Calculated properties

formula	symmetry	system	method	result	measured
CrNbSe4	Pmn2_1	nanosheet, 1L	WC	density of states within about 0.2 eV of the Fermi energy 0.417 states/eV per atom; spin polarization near the Fermi level 9.41 %; largest atomic spin magnetic moment 2.349 Bohr magnetons	-
MoGeSi	I4mm	(110) facet, 11.6 Å thick film	WC	density of states within about 0.2 eV of the Fermi energy 0.583 states/eV per atom	-
HfTiSi4	P-1	Y substituting for Hf, 1 in 6	PBE	cell parameter a 3.638 angstrom; unit-cell edge length b 7.247 angstrom; c-axis lattice parameter 7.364 angstrom; mean dopant–neighbour distance over the 10 closest atoms 2.817 angstrom; relative change in volume per atom 1.688 %	-
hexagonal GaTe	P63/mmc	-	LDA	density of states within about 0.4 eV of the Fermi energy 0.036 states/eV per atom	-
Ag4GeCS6	Cm	(010) facet, 11.8 Å thick film	PBE	specific surface energy 0.05 J m-2	-
Ta2Co	I4/mcm	-	PBE	cell parameter a 6.132 angstrom; c-axis lattice parameter 4.981 angstrom; density ρ 14.93 g/cm3; ⟨d_NN⟩ 2.575 angstrom; shortest interatomic distance 2.491 angstrom	a = 6.116, c = 4.969 Å (diffraction)
Nb2W3	I4/mmm	neutral tungsten-on-niobium antisite defect (W_Nb), 25 atoms per supercell	rev-vdW-DF2	density of states within about 0.4 eV of the Fermi energy 0.517 states/eV per atom	-
InGa2AlP4	Cm	(010) facet, 7.9 Å thick film	PBE	ionisation energy 5.45 eV	-